Al₃Pt (No. 194) by DFT-r2SCAN → volume 16 Å³ per atom
Se₅Sn₃Te₃V (No. 156) by DFT-HSE06 → net moment 0.1 μB per atom
Co2Ag2Rh3 (Cm) by DFT-HSE06 (remark: doubtful: the cell isn't fully relaxed) → density of states within about 0.2 eV of the Fermi level 0.403 states/eV per atom, spin polarisation near the Fermi level -42.35 %, largest spin moment on one atom 2.326 μB
GeI₄ (No. 121) by r2SCAN+D3(BJ) → volume 44 Å³ per atom [measured: GeI4 (Pa-3): volume = 42.02 Å³/atom (diffraction)]